Simulation summary

## BiFeO3 in R3m
MACE-MPA-0 (machine-learned potential) results
volume per atom: 14 Å3/atom
experiment: BiFeO3 (R3c): volume 12.47 Å³/atom (295 K, diffraction)

## ordered Sn0.5Ge0.5 in R3m, (0001) biaxial strain, ε = +2%
RPBE results
mean density of states in a window of roughly ±0.2 eV centred on EF: 0.160 states/eV per atom

## WMoGeSi3 in P4mm
r²SCAN results
mean density of states in a window of roughly ±0.2 eV centred on EF: 0.085 states/eV per atom

## VSnS4 in P3m1, -2.25% biaxial strain in the (0001) plane
LDA (VWN) results
largest local magnetic moment (spin contribution): 0.858 μ_B

## Y2GeSiO7 in Cm, (010) biaxial strain, ε = +1.5%
GW (G0W0 from PBE) results
theoretical E_gap: 6.4 eV

## ZrTiO4 in P21/m
revTPSS results
theoretical E_gap: 2.9 eV
experiment: ZrTiO4 (alloy, Pbcn): band gap 3.65 eV (diffuse reflectance at room temperature)

## Sn3Si4Ge7 in R3m, (0001) biaxial strain, ε = +1.6%
GFN1-xTB (tight binding) results
E_strain: 4.478 meV atom⁻¹
average in-plane stress (tensile positive): 1.724 GPa

## ScWC2 in P63/mmc
PET-OMat-S (machine-learned potential) results
softest optical mode frequency at q = 0 (negative if unstable): 92.08 cm-1

## Hf2ZrNbO8 in Pmm2, (001) biaxial strain, ε = +1.5%
GGA-PBE results
volume per atom: 11 Å3/atom

## Ag2CuSn in P3m1
r²SCAN results
volume per atom: 18 Å3/atom

## ordered Zn0.5Hg0.5S in P4/mmm
r²SCAN results
theoretical E_gap: 0.0 eV

## TiMoN2 in P-6m2, at 6 gigapascals
GGA-PBEsol results
remark: without LO-TO splitting
highest Γ-point phonon frequency: 632 cm-1

## ordered GaAs0.4Sb0.6 in R3m
TPSS results
remark: doubtful: it includes the strain energy of another functional's geometry
heat of formation: -0.2 eV per atom

## ordered In1.5Ga0.5O3 in R3, (0001)-plane biaxial strain: -2.4%, cell clamped out of plane
GGA-PBE results
theoretical minimum direct band gap: 1.552 eV

## AuCu3Sn4 in P-3m1, shear strain of +2.4% between the [11-20] and [1-100] directions
GGA-PBE results
mean density of states in a window of roughly ±0.2 eV centred on EF: 0.353 states/eV per atom
E_strain: 0.768 meV atom⁻¹
σ_shear: 0.524 GPa

## ordered Ge0.4Si0.6O2 in C2, (001) biaxial strain, ε = +0.5%
MACE-MPA-0 (machine-learned potential) results
volume per atom: 22 Å3/atom

## CdB4Ge in Pmmm
rSCAN results
theoretical E_gap: 0.0 eV

## ordered MoS0.5Se1.5 in P-3m1
GFN1-xTB (tight binding) results
remark: doubtful: it relaxed to a cell whose proportions differ from the given one's by over 8%
softest optical mode frequency at q = 0 (negative if unstable): 12.84 cm-1

## Ti2CN in P4/mmm, at 6 GPa
GGA-PBEsol results
volume per atom: 9 Å3/atom

## TaSnS3Se, 2D slab, in-plane εxx = εyy = +2%
r²SCAN results
mean density of states in a window of roughly ±0.2 eV centred on EF: 0.336 states/eV per atom
E_strain: 6.723 meV atom⁻¹
average in-plane stress (tensile positive): 1.468 N/m

## SrSnF4 in R-3m
GGA-PBE results
volume per atom: 17 Å3/atom

## Sc2Ge2Te5 in P-3m1
rVV10 results
hole effective mass (harmonic mean over directions): 0.703 m₀

## Cu2WS2Se2 in Fmm2, under uniaxial strain of +0.8% in the [010] direction
PBE+D3(BJ) results
a-axis length: 7.598 Å
b lattice parameter: 7.877 Å
unit-cell parameter c: 10.16 Å
mass per unit volume: 5.822 g/cc
⟨dNN⟩: 2.297 Å
d_min(Se–first shell): 2.373 Å

## CrSe2 in P-3m1
LDA (VWN) results
mean density of states in a window of roughly ±0.2 eV centred on EF: 0.617 states/eV per atom
avg. Fermi velocity vF: 3.405 10⁵ m/s
spin polarization near EF: 74.91 %
largest local magnetic moment (spin contribution): 2.298 μ_B

## HfTiNb2N4 in P2/m, (001) biaxial strain, ε = +1.5%
r²SCAN results
longest Hf bond length in the first coordination shell: 2.201 Å
strain along the (001) plane normal: -1.461 %

## ordered Sn0.1Ge0.7Si0.2 in R3m, (0001) biaxial strain, ε = +1%
GGA-PBE results
a-axis length: 4.130 Å
unit-cell parameter c: 50.04 Å
mass per unit volume: 4.604 g/cc
⟨dNN⟩: 2.490 Å
d_min(Si–first shell): 2.434 Å
longest Si bond length in the first coordination shell: 2.630 Å

## ordered InSe0.5S0.5, 2D slab
GGA-PBEsol results
remark: doubtful
E_vac − E_VBM: 6.3 eV

## Pd4Au3Ag2Sn3 in P-3m1
MS2 results
remark: doubtful: it includes the strain energy of another functional's geometry
heat of formation: -0.3 eV per atom

## BaSrNbTiO6 in Pmmm
LAK results
remark: doubtful: it includes the strain energy of another functional's geometry
heat of formation: -3.3 eV per atom

## Ga2AlP3 in P3m1
PET-OMat-S (machine-learned potential) results
volume per atom: 21 Å3/atom

## CuZr in R-3m
GGA-PBE results
remark: doubtful: it includes the strain energy of another functional's geometry
heat of formation: 0.2 eV per atom

## Be3PbS2Se2 in R3m
GGA-PBE results
remark: doubtful: it includes the strain energy of another functional's geometry
heat of formation: -0.6 eV per atom